Calculated properties

monoclinic Cd2IP3 (C2/c), (001) surface plane, 3.7 Å slab
functional: r2SCAN
valence band maximum below the vacuum level: 4.97 eV

tetragonal Al3Sn (I4/mmm), V_Sn[0] defect, in the aluminum-rich limit, using a cell of 32 atoms
functional: LAK
remark: doubtful: it includes the strain energy of another functional's geometry
E_form: 0.49 eV

CoPt2Ni3, (100) film, about 13 Å thick (on the ordered crystal's own axes), with Pd for the outermost Pt
functional: PBE
mean nearest-neighbour distance: 2.519 angstrom
z_max − z_min of the atomic positions: 10.66 angstrom
distance from a substituted site to the nearest host atom in the film: 2.596 angstrom

tetragonal Rh2SnV (I4/mmm)
functional: PBEsol
a-axis length: 4.019 angstrom
unit cell dimension c: 7.336 angstrom
mass per unit volume: 10.52 g/cm3
mean nearest-neighbour distance: 2.721 angstrom
minimum interatomic distance: 2.721 angstrom
observed: a = 4.062, c = 7.291 Å (tetragonally distorted Heusler)

HfTa2NbC4 (C2/m), (010) surface, 4.8 Å film
functional: PBEsol
surface energy σ: 3.79 J/m²

cubic Ag3Br4Cu (P-43m)
functional: PBEsol
mass per unit volume: 5.448 g/cm3
mean nearest-neighbour distance: 2.510 angstrom
a-axis length: 5.994 angstrom
mean separation ⟨d⟩ between silver and its 4 closest neighbors: 2.659 angstrom
mean separation ⟨d⟩ between copper and its 4 closest neighbors: 2.421 angstrom

rhombohedral InKS2 (R-3m), (11-20) surface plane, 3.9 Å slab
functional: PBE
calculated minimum vertical band gap: 2.672 eV

orthorhombic ordered Si0.5Ge0.5 (Imm2), (010) surface plane, 17.8 Å film with H-terminated surfaces
functional: PBEsol
calculated minimum vertical band gap: 0.816 eV

2H-Te2W
functional: LDA
mean atomic volume: 24.3 Å3/atom

orthorhombic B2InN3 (Cmc21)
functional: PBE
calculated electronic band gap: 2.64 eV

rhombohedral LiO3Sb (R-3)
functional: vdW-DF-cx
mean atomic volume: 11.7 Å3/atom
observed: LiO3Sb (Pnna): volume = 10.78 Å³/atom (diffraction)

MgCdZn2O4 (Amm2), (010) surface, 8.0 Å film
functional: r2SCAN
work function Φ: 5.08 eV

orthorhombic ISSb (Pnma)
functional: PBE+D3
enthalpy of formation: -0.59 eV per atom
observed: ISSb (phase not stated): formation enthalpy = -25.4 kcal/mol (vapour pressure measurement)

Zr4C3N (R-3m), (11-20) surface, 8.3 Å film
functional: PBE
density of states within about 0.2 eV of the Fermi energy: 0.296 states/eV per atom

NiAg (P-6m2), (11-20) surface, 4.0 Å film
functional: PET-OMat-S (machine-learned potential)
surface energy σ: 1.24 J/m²

In3NAs2 (Imm2), (100) surface, 4.0 Å film
functional: PBEsol
valence band maximum below the vacuum level: 5.28 eV

tetragonal CdLu2S4 (I41/amd)
functional: PBEsol
a-axis length: 7.745 angstrom
unit cell dimension c: 10.95 angstrom

LaYO3 (P3m1), (11-20) surface, 7.6 Å film
functional: HSE06@PBE
conduction band minimum below the vacuum level: 1.08 eV

Hf2ZrMoSe4Te4, sheet
functional: PBEsol
remark: doubtful
work function Φ: 4.71 eV

hexagonal La2O2S (P-3m1), (11-20) surface, 10.2 Å film
functional: optB86b-vdW
remark: doubtful: it includes the strain energy of another functional's geometry
surface energy σ: 1.13 J/m²

tetragonal MnO2 (P42nm)
functional: r2SCAN
calculated max. energy gap near EF: 1.063 eV
calculated highest occupied to lowest unoccupied eigenvalue gap: 1.063 eV
observed: MnO2 (β): band gap = 0.26 eV (thermal gap from intrinsic conduction, intrinsic conductivity vs temperature)

3C-SiC (F-43m), (110) surface, 10.8 Å film, hydrogen-capped
functional: PET-MAD-S 1.6 (machine-learned potential)
surface energy referenced to the bulk and molecular H2: 0.071 J/m²

CuAlNCl (P3m1), (11-20) surface, 9.7 Å film
functional: PBE
valence band maximum below the vacuum level: 5.14 eV

hexagonal Al3Ni2PdY3 (P-6)
functional: LDA
density of states within about 0.4 eV of the Fermi energy: 0.677 states/eV per atom
energy of mixing ΔE_mix (reference states: YNiAl and YPdAl, both in space group P-62m): -5.933 meV atom⁻¹